Calculated properties

Calculations on AlGaAs2 [Ima2] with GFN1-xTB (tight binding) yield a mean atomic volume of 22.8 A^3/atom. Calculations on VHfCN [I-4m2] with PBEsol yield a mean atomic volume of 10.4 A^3/atom. With PET-OMat-S (machine-learned potential), we obtain for Ba1 Cl1 F1 [P4/nmm] (-1% biaxial strain in the (100) plane) a mean atomic volume of 24.0 A^3/atom. As measured, unstrained Ba1 Cl1 F1 (P4/nmm) has a volume of 23.25 Å³/atom (diffraction). Calculations on Nb2 O5 [Pmmn] with BLYP yield a mean atomic volume of 14.8 A^3/atom. Experiment gives Nb2 O5 (C2/c) a volume of 11.91 Å³/atom (diffraction). Calculations on Al [I-43d] with r2SCAN yield a mean atomic volume of 17.1 A^3/atom. As measured, Al (Fm-3m) has a volume of 16.60 Å³/atom (diffraction). With PET-MAD-S 1.6 (machine-learned potential), we obtain for C2 Ge2 Si3 Ta1 [P3m1] a mean atomic volume of 16.0 A^3/atom. With PET-OMAD-S (machine-learned potential), we obtain for ordered Mg0.5Cd0.5WO3 [Pmn2_1] (-2.4% biaxial strain in the (010) plane) a mean atomic volume of 10.6 A^3/atom. With revPBE+D3(BJ), we obtain for rock-salt LiCl [Fm-3m] (at 1.5 GPa) a mean atomic volume of 15.1 A^3/atom. When LiCl (Fm-3m) at ambient pressure is measured, the volume is 17.00 Å³/atom (diffraction). Calculations on ordered Hf0.5Zr0.5O2 [P-4m2] (+0.5% biaxial strain in the (110) plane) with MACE-MPA-0 (machine-learned potential) yield a mean atomic volume of 11.6 A^3/atom. Calculations on defect stannite ZnIn2Se4 [I-42m] with PBE+D4 yield a mean atomic volume of 27.0 A^3/atom. In experiments on ZnIn2Se4 (I-4), the volume is 26.60 Å³/atom (diffraction). With PET-OMAD-S (machine-learned potential), we obtain for ordered Cd0.5Zn0.5Te [P3m1] (+1.5% biaxial strain in the (0001) plane) a mean atomic volume of 31.7 A^3/atom. Calculations on simple cubic BaBiO3 with PBEsol yield a mean atomic volume of 16.5 A^3/atom. In experiments on BaBiO3 (C2/m), the volume is 16.51 Å³/atom (diffraction). Calculations on Bi2 K3 P1 S6 [P-3m1] with PBE yield a mean atomic volume of 25.9 A^3/atom. Calculations on rock-salt VC with r2SCAN+rVV10 yield a mean atomic volume of 8.9 A^3/atom. Experimentally, it has a volume of 9.14 Å³/atom (diffraction). With MACE-MPA-0 (machine-learned potential), we obtain for Cu1 Mg1 O2 [Cmme] a mean atomic volume of 9.8 A^3/atom. With PBEsol, we obtain for Ga1 N2 Sb1 [P3m1] a mean atomic volume of 15.8 A^3/atom.